First-principles data

PET-MAD-S 1.6 (machine-learned potential) predicts that Ag3Mg5 in Cmmm, No. 65 has an atomic volume of 18.9 Å³/atom.

rev-vdW-DF2 predicts that ordered HfPtS0.5Se3.5 in P3m1, No. 156 has an atomic volume of 22.7 Å³/atom.

r²SCAN gives WRhCoCu in F-43m (remark: doubtful) an atomic volume of 13.2 Å³/atom.

Measurements on unstrained GePdTi (P-62m) find a volume of 15.52 Å³/atom (293 K, diffraction). GGA-PBEsol predicts that GePdTi in P-62m, No. 189 (+2% uniaxial strain along [1-100]) has an atomic volume of 15.3 Å³/atom.

PET-OMAD-S (machine-learned potential) predicts that Ta6GaSi in P-6m2 has an atomic volume of 16.7 Å³/atom.

r²SCAN predicts that ordered Zr0.5Ti0.5Ir2Cu in P4/mmm, No. 123 has an atomic volume of 14.4 Å³/atom.

GGA-PBEsol predicts that MoRu4Al3 in Cmmm (Cmmm order with 42% unlike pairs) (remark: doubtful: it relaxed to a cell whose proportions differ from the given one's by over 8%) has an atomic volume of 13.5 Å³/atom.

r²SCAN gives Pb5S3SnTe3 in P3m1, No. 156 (+2.4% uniaxial strain along [0001]) an atomic volume of 30.5 Å³/atom.

Experimentally, unstrained NbB (Cmcm) has a volume of 11.39 Å³/atom (diffraction). PET-OMAD-S (machine-learned potential) gives CrB-type niobium monoboride in Cmcm, No. 63 (+1% uniaxial strain along [100]) an atomic volume of 11.3 Å³/atom.

r²SCAN predicts that Fe5Sn in C2/m (spins ferromagnetic) has an atomic volume of 13.1 Å³/atom.

GGA-PBEsol predicts that NaSe2Sm in R-3m, No. 166 has an atomic volume of 26.1 Å³/atom.

LDA gives BiF6NS2 in Cmmm, No. 65 (remark: doubtful: it relaxed to a cell whose proportions differ from the given one's by over 8%) an atomic volume of 15.0 Å³/atom.